Computed values

## OH/NH-covered β-Si3N4(0001), with 6.0 OH nm⁻² and 6.0 NH nm⁻², reaction O-H* + Ru(EtCp)2 → O-Ru(EtCp)* + EtCpH (Ru(EtCp)2 = bis(ethylcyclopentadienyl)ruthenium), 1.50 nm² supercell, gas pressure 10 Pa
transition-state theory on rev-vdW-DF2//r²SCAN+rVV10 results
remark: not checked against measurements; the slab has a lower form
Arrhenius activation energy of desorption of the gaseous product (250 °C): 1.13 eV
log10 of the rate constant of desorption of the gaseous product in s⁻¹ (250 °C): 8.8

## Au2ScAl in #225
RPBE results
lattice constant a: 6.654 Å
experimental value: a = 6.526 Å (polycrystal, powder X-ray diffraction)

## the gas-phase reaction Al(CH2CHCH2)I2 → AlI + CH2CHCH2I
RPBE//PBE0-D3(BJ) results
remark: the same calculation in ωB97M-V missed its lab check on main-group barriers; the saddle lies below the separated products; a bond opens before this saddle, over an unknown barrier
activation enthalpy at 298 K (one step): 200.6 kJ/mol

## amorphous mixed oxide of indium, gallium and zinc in the atomic proportions 5:1:3, H atom (neighbours In at 2.02 Å (which has 5 O), In at 2.03 Å (4 O); nearest O at 2.48 and 2.77 Å) at interstitial H (charge -1; as H on metal; nearest metals In at 2.0 Å, In at 2.0 Å, Zn at 2.4 Å, Zn at 2.8 Å and In at 3.6 Å)
HSE06 on r²SCAN geometries results
remark: such values missed their lab check, which had only other elements; a learned potential made the glass; usually not the lowest form at this charge; the sign means little, as η is near 1
quadrupole coupling C_Q of ²H: -0.025 MHz
field-gradient asymmetry η: 0.97

## N_O in amorphous In-Ga oxide (In:Ga = 1:5), at an O site with original bond lengths of 1.91, 2.06 and 2.07 Å (Ga–O) and 2.33 Å (In–O)
hybrid DFT (HSE06) results
remark: a learned potential made the glass; not checked against measurements, and a related check on crystals missed; the RPA puts such levels lower in energy; one site in one model
transition level below conduction band (+1/-1): 1.64 eV

## reaction Ru(chd)(CO)3* → Ru(CO)3* + chd* on Ru(0001) precovered with 10.1 H per nm², 1.59 nm² cell, chd: 1,3-cyclohexadiene
harmonic transition-state theory on rev-vdW-DF2 results
remark: this method missed its lab check on clean surfaces' barriers; the barrier may be too high, as the path starts above the reactants' lowest state; the search may have missed a lower arrangement of the layer; only an estimate, as no saddle converged; may be too fast, as any rise to the separated fragments isn't counted
log10 of the forward rate constant in s⁻¹ (200 °C): -0.7
log10 of the forward rate constant in s⁻¹ (300 °C): 1.9
log10 of the forward rate constant in s⁻¹ (400 °C): 3.7
log10 of the reaction probability per collision from the gas (300 °C, if the layer doesn't block it): 0.0

## amorphous indium zinc oxide with an atomic In:Zn ratio of 5:1, O atom (bonded to 5 In; 3.96 Å from the defect) at interstitial H (charge +1; as a hydroxyl; nearest metals In at 2.6 Å, In at 2.7 Å, In at 2.7 Å, In at 2.8 Å and In at 3.0 Å)
DFT (r2SCAN) results
remark: such values missed their lab check; a learned potential made the glass
quadrupole coupling C_Q of ¹⁷O: -1.95 MHz
field-gradient asymmetry η: 0.34

## individual Mo atom on a free-standing 1H-MoSe2 monolayer in which O occupies one Se site of the upper Se plane, in its adsorbed configuration, reached from the upper face
r²SCAN+rVV10 results
Bader charge of Mo: 0.90 e
Hirshfeld moment of Mo: 2.75 μB
net spin moment: 4 μB
shortest Mo-O distance: 2.11 Å
shortest Mo-Se distance: 2.39 Å
shortest Mo-Mo distance: 2.61 Å